Computed values

Task: estimate the r2SCAN meta-GGA result for a V<sub>C</sub><sup>×</sup> center in C<sub>6</sub>Ti<sub>5</sub>Zr (No. 12).
Answer: change in net spin moment caused by a single vacancy 0.00 Bohr magnetons

Q: What does r²SCAN+rVV10 give for a neutral Zn vacancy in Zn3SeS2 (Cc) (Zn-rich)?
A: The defect formation energy is 4.1 eV.

Q: What does r²SCAN+rVV10 give for C<sub>32</sub>CdNi<sub>7</sub>O<sub>32</sub> (No. 146)?
A: The volume per atom is 16 Å^3/atom.

Task: estimate the r2SCAN meta-GGA result for L21 Co<sub>2</sub>GaTa.
Answer: max. atomic moment 1.16 Bohr magnetons, saturation magnetic polarisation J<sub>s</sub> 0.45 T, absolute value of the spin polarization at E<sub>F</sub> 100 % and ferromagnetic stabilization energy relative to the lowest competing magnetic order 131 meV per magnetic atom

Q: What does r2SCAN meta-GGA give for Mo<sub>3</sub>O<sub>36</sub>Sc<sub>17</sub>Ti (No. 1) (remark: the magnetic order is undecided)?
A: The max. atomic moment is 0.48 Bohr magnetons, the saturation magnetic polarisation J<sub>s</sub> is 0.02 T and the ferromagnetic stabilization energy relative to the lowest competing magnetic order is 0.0 meV per magnetic atom.

Q: What does G0W0 with spin-orbit coupling give for Cd<sub>2</sub>Se<sub>3</sub>TeZn<sub>2</sub> (No. 5)?
A: The calculated energy band gap is 1.8 eV.

Q: What does r2SCAN meta-GGA give for a neutral In vacancy in BaPtIn2 (Cmcm)?
A: The change in net spin moment caused by a single vacancy is 0.00 Bohr magnetons.

Q: What does r²SCAN+rVV10 give for Ca<sub>3</sub>Cu<sub>4</sub>Ge<sub>4</sub> (No. 71)?
A: The heat of formation is -0.4 eV/atom.

Q: What does r2SCAN meta-GGA give for Co(H2PO2)Cl·H2O (Pbca)?
A: The volume per atom is 12 Å^3/atom.
When it is measured, the volume is 11.50 Å³/atom (diffraction).

Q: What does HSE06 hybrid DFT give for GaN<sub>5</sub>O<sub>14</sub> (No. 5)?
A: The calculated energy band gap is 3.7 eV.

Q: What does r2SCAN meta-GGA give for Fe<sub>3</sub>Y (No. 194)?
A: The G-modulus is 55 GPa and the elastic modulus (E) is 141 GPa.

Task: estimate the r2SCAN meta-GGA result for the (112) surface of Nb3Ni3Ga2 (Cmcm) (no spin).
Answer: surface energy γ 2.2 J/m²

Task: estimate the r²SCAN+rVV10 result for Hg<sub>3</sub>SeTe<sub>2</sub> (No. 44).
Answer: elongation of the equilibrium morphology 1.22, flatness of the Wulff construction 1.04, surface area fraction of the dominant form on the equilibrium crystal shape 52 %, ⟨γ⟩_Wulff 0.257 J/m², formation energy of a 5 nm nanoparticle -0.110 eV/atom and sphericity Ψ of the equilibrium particle shape 0.92

Task: estimate the r2SCAN meta-GGA result for Ti5MoN6 (C2/m) (remark: 100% if the elements aren't told apart).
Answer: surface area fraction of the dominant form on the equilibrium crystal shape 66 %

Task: estimate the the study of a defect (r²SCAN+rVV10, against HSE06's band edges) result for a Na<sub>i</sub> center in AsIn<sub>2</sub>P (No. 115).
Answer: ΔE<sub>f</sub> of the defect at midgap under optimal growth conditions for its formation 0.35 eV and ΔE<sub>f</sub> of the interstitial (E<sub>F</sub> at mid-gap, μ of the pure element) -0.35 eV

Task: estimate the r²SCAN+rVV10 result for GeTe (No. 36).
Answer: magnetization M 0.0 μB per atom

Q: What does r2SCAN meta-GGA give for a (0001)-oriented LiRh<sub>4</sub>Ti<sub>3</sub> surface (No. 166)?
A: The surface energy γ is 1.7 J/m².

Task: estimate the r2SCAN meta-GGA result for a (101)-oriented GaLiOSc<sub>2</sub> surface (No. 123).
Answer: work function φ 2.8 eV

Task: estimate the r2SCAN meta-GGA result for Ba<sub>5</sub>O<sub>10</sub>Ru<sub>2</sub> (No. 194).
Answer: density 6.31 g/cm³, formation energy ΔE<sub>cp</sub> relative to the most competing phases 9 meV per atom and atomisation energy per atom 5.36 eV/atom

Task: estimate the the study of doping limits (r²SCAN+rVV10, against HSE06's band edges) result for GeIn<sub>4</sub>Sb<sub>2</sub>Te (No. 121).
Answer: depth of the n-type pinning level below the bottom of the conduction band -0.19 eV and E<sub>pin</sub>(p-type) − E<sub>VBM</sub> 0.27 eV

Q: What does r2SCAN meta-GGA give for a (100)-oriented Hf<sub>5</sub>Zn<sub>3</sub> surface (No. 123)?
A: The surface energy γ is 2.1 J/m².

Q: What does r2SCAN meta-GGA give for IrLi<sub>17</sub>O<sub>36</sub>Ta<sub>18</sub> (No. 164)?
A: The max. atomic moment is 1.31 Bohr magnetons, the saturation magnetic polarisation J<sub>s</sub> is 0.00 T and the ferromagnetic stabilization energy relative to the lowest competing magnetic order is -1 meV per magnetic atom.

Q: What does MS2 give for interstitial O in Li5Sr2Pd5 (Pmmm)?
A: The binding energy of a single interstitial O atom is 4.76 eV, the volume occupied by a single inserted O atom is 4.1 Å^3 and the Δμ<sub>tot</sub> of the cell upon incorporation of a single O atom is 0.00 Bohr magnetons.

Q: What does HSE06 hybrid DFT give for Ba<sub>2</sub>O<sub>4</sub>Ti (No. 139)?
A: The calculated lowest direct bandgap is 3.51 eV, the density is 6.04 g/cm³ and the formation energy ΔE<sub>cp</sub> relative to the most competing phases is 37 meV per atom.
In the lab, Ba2O4Ti (P21/c) shows a density of 5.3 g/cm³ (pycnometric).